First-principles data

Q: What does DFT (r2SCAN) give for HfTiSi₂ (P2₁/m) (uniaxial strain ε = +2% along [010])?
A: The DOS within ~0.2 eV of E_F is 0.227 states/eV per atom.

Task: estimate the DFT (PBE) result for TaNbRu₂ (P4/mmm).
Answer: DOS within ~0.2 eV of E_F 1.091 states/eV per atom and Fermi velocity averaged over the Fermi surface 4.573 10⁵ m/s

Task: estimate the DFT (PBE) result for perovskite KZnF3 (Pm-3m) (-2.25% uniaxial strain along [001]).
Answer: electron band mass 0.44 m0

Q: What does DFT (r2SCAN) give for L10 NiCu ((001) plane strained biaxially by -2.4%)?
A: The lowest optical-branch frequency at the BZ center (negative for an imaginary mode) is 188.8 1/cm.

Q: What does PBE+U give for SrPr₂MnO₅ (I4/mcm)?
A: The volume is 15.2 Å3/atom.

Task: estimate the revPBE result for PtMg₂ (Fm3̄m).
Answer: E_f -0.61 eV per atom
Experimentally, PtMg2 (I4/mcm) has a formation enthalpy of -195.6 kJ/mol (powder, 298 K, solution calorimetry in tin).

Q: What does DFT (PBEsol) give for β-quartz GeO₂ (remark: doubtful)?
A: The mean distance to the closest neighbouring atom is 1.754 Å, the unit cell dimension c is 5.941 Å and the avg. NN distance at the Ge site (4 neighbors) is 1.754 Å.

Q: What does DFT (PBEsol) give for SrTiO3 (Pm-3m) (on the lattice of SrZrO3)?
A: The mean distance to the closest neighbouring atom is 2.235 Å and the avg. NN distance at the Ti site (6 neighbors) is 2.064 Å.

Q: What does DFT (PBE) give for Ag₆GaBi (Pmm2) ((001) plane strained biaxially by -1.5%)?
A: The length of lattice vector a is 3.117 Å, the unit-cell parameter b is 9.495 Å, the unit cell dimension c is 5.295 Å, the density is 9.810 g/cm^3, the mean distance to the closest neighbouring atom is 2.907 Å and the smallest first-neighbour distance of gallium is 2.976 Å.

Q: What does PBEsol+D3(BJ) give for As₂Se₃ (C2/m)?
A: The computed band gap is 0.46 eV.
In the lab, As2Se3 (amorphous) shows an optical gap of 1.8 eV (300 K, optical absorption).

Task: estimate the DFT (PBE) result for MoAl₂ (I4₁/amd) (at 4 GPa).
Answer: volume 14.8 Å3/atom

Task: estimate the PET-OMAD-S (machine-learned potential) result for WMoO6 (P21/c).
Answer: volume 13.3 Å3/atom

Task: estimate the DFT (PBEsol) result for SnGeSi₆ (P4̄2m) (remark: without LO-TO splitting).
Answer: highest optical phonon frequency at Γ 463 1/cm

Task: estimate the DFT (PBE) result for VWN₂ (R3̄m) (at 5 GPa) (remark: doubtful).
Answer: DOS within ~0.2 eV of E_F 0.768 states/eV per atom and Fermi velocity averaged over the Fermi surface 3.695 10⁵ m/s

Q: What does SevenNet-0+D3(BJ) (machine-learned potential) give for BaSrHfZrO6 (F-43m)?
A: The energy relative to the P4/nmm ordering is 3.709 meV atom⁻¹.

Q: What does SevenNet-l3i5 (machine-learned potential) give for In5Sn (R32) (remark: doubtful: it relaxed to a cell whose proportions differ from the given one's by over 8%)?
A: The volume is 27.7 Å3/atom.

Task: estimate the DFT (r2SCAN) result for GaAlAsSb (P3m1).
Answer: directional harmonic mean hole mass ⟨1/m_h*⟩⁻¹ 0.153 m0

Q: What does DFT (LDA) give for H₂CoO₂ (Cm)?
A: The net spin moment is 0.60 μB/atom.

Task: estimate the rev-vdW-DF2 result for TaAsF (P3m1) (remark: doubtful).
Answer: lowest optical-branch frequency at the BZ center (negative for an imaginary mode) 63.65 1/cm

Q: What does DFT (PBEsol) give for rock-salt NbN?
A: The DOS within ~0.2 eV of E_F is 0.475 states/eV per atom.

Task: estimate the DFT (r2SCAN) result for KAgF₂ (P3̄m1).
Answer: density 4.623 g/cm^3, mean distance to the closest neighbouring atom 2.535 Å, length of lattice vector a 3.481 Å, unit cell dimension c 6.330 Å and avg. NN distance at the F site (6 neighbors) 2.559 Å

Q: What does DFT (PBEsol) give for LaCu (Pm3̄m) (using the LaAg cell parameters)?
A: The bulk modulus B is 35 GPa.

Task: estimate the DFT (PBE) result for HfZr₂MoSi₄ (Pmmm) (at 10 GPa).
Answer: DOS within ~0.2 eV of E_F 0.531 states/eV per atom

Q: What does PBE+D4 give for CaIn₂Si₂ (P4mm)?
A: The lowest optical-branch frequency at the BZ center (negative for an imaginary mode) is 46.18 1/cm.

Task: estimate the PBE+D4 result for In₅As₄Sb (I4̄m2) (sheared by +2.25% between the [100] and [001] axes).
Answer: E(ε) − E(0) 1.455 meV atom⁻¹ and shear component of the stress tensor 0.702 GPa

Q: What does MACE-MPA-0 (machine-learned potential) give for Zn₂SSe (P3m1) (uniaxial strain ε = -0.5% along [0001])?
A: The volume is 21.9 Å3/atom.

Task: estimate the MACE-MPA-0 (machine-learned potential) result for YPtSn₂ (P4/mmm).
Answer: bulk modulus B 87 GPa

Q: What does PBE+U give for Na₂PdCrF₇ (Imma)?
A: The length of lattice vector a is 7.447 Å, the unit-cell parameter b is 10.68 Å and the unit cell dimension c is 7.737 Å.

Task: estimate the DFT (PBEsol) result for Ti2ZnSn (Pmmm) (remark: without LO-TO splitting).
Answer: highest optical phonon frequency at Γ 266 1/cm

Q: What does MACE-MPA-0 (machine-learned potential) give for Ba₂IrO₄ (I4/mmm) (uniaxial strain ε = -1.5% along [100])?
A: The volume is 15.9 Å3/atom.

Task: estimate the DFT (PBE) result for SnGe₄Si (P3m1) (ε_biax = -2.25% in the (112̄0) plane, all other strains zero) (remark: without LO-TO splitting).
Answer: highest optical phonon frequency at Γ 382 1/cm

Task: estimate the GW (G₀W₀@PBE) result for 4H-SiC (P63mc) (-1% biaxial strain in the (0001) plane).
Answer: computed direct gap E_g,dir 4.257 eV
In experiments on unstrained SiC (cubic, F-43m), the smallest direct gap is 6.0 eV (300 K).